Simulation summary

DFT-HSE06 gives Cr_Ti in LiNbO3-type magnesium titanate (1 out of 8) (remark: doubtful: differences from other cells or methods may come from unequal k-meshes, smearings or other settings) a maximum site-projected spin moment of 1.753 μ_B.

DFT-PBEsol gives the (001) surface of Rb2CoO3 in Cmce (13.0 Å film) (remark: not the ground state) a maximum site-projected spin moment of 1.954 μ_B.

r2SCAN+rVV10 gives the (11-20) MnLa₂MgO₆ surface in R-3 (11.0 Å thick film) (remark: doubtful: the result may have an error that comes from the set-up or the analysis) a maximum site-projected spin moment of 2.564 μ_B.

mTASK predicts that Er2Si2O7 in C2/m has a maximum site-projected spin moment of 2.881 μ_B. Experimentally, Er2Si2O7 (C2/m) has an ordered moment of 6.61 μB (for Er, at 0.32 K, by neutron diffraction, on a powder).

WC predicts that the (110) CoSc₂Mg surface in P4/mmm (6.6 Å thick film) has a maximum site-projected spin moment of 0.000 μ_B.

DFT-r2SCAN gives Si substituting for P (next to 4 Al) in In2Al5P3As4 in R3m (1 in 9) a maximum site-projected spin moment of 0.169 μ_B.

r2SCAN+D3(BJ) predicts that a sheet of VPt3S2Se6 in Pm (1 layer) has a maximum site-projected spin moment of 1.377 μ_B.

HISS predicts that a film with its surfaces parallel to the (001) planes of VHfO₄ (thickness ≈ 10 Å, indexed as {110} in the underlying tetragonal cell, S substituted for the outermost O) has a maximum site-projected spin moment of 1.593 μ_B.

DD-RSH-CAM gives neutral V_H in LiH₂AsOF₆ in Imma (supercell size: 44 atoms) (remark: doubtful: differences from other cells or methods may come from unequal k-meshes, smearings or other settings) a maximum site-projected spin moment of 0.427 μ_B.

DFT-HSE06 predicts that a neutral N interstitial in Cr2NbMoN4 in P3m1 (32-atom cell) (remark: doubtful) has a maximum site-projected spin moment of 2.775 μ_B.

DFT-r2SCAN gives the (010) surface of AgTl2CrCl6 in C2/m (13.8 Å film) a maximum site-projected spin moment of 2.932 μ_B.

DFT-r2SCAN predicts that Cd_Tl in TlLa₂NaTe₄ in P2/m (1 out of 4) has a maximum site-projected spin moment of 0.412 μ_B.

DFT-r2SCAN predicts that V₂MnBaK₂O₈ in P-3m1 has a maximum site-projected spin moment of 4.316 μ_B.

DFT (LDA) gives ilmenite-type sodium manganese trichloride a maximum site-projected spin moment of 4.303 μ_B.

DFT-HSE06 gives the (11-20) CrInO₂ surface in R-3m (6.0 Å thick film) a maximum site-projected spin moment of 2.622 μ_B.

r2SCAN+rVV10 predicts that the (100) surface of Ni5O8 in C2/m (4.5 Å film) (remark: not the ground state) has a maximum site-projected spin moment of 1.438 μ_B.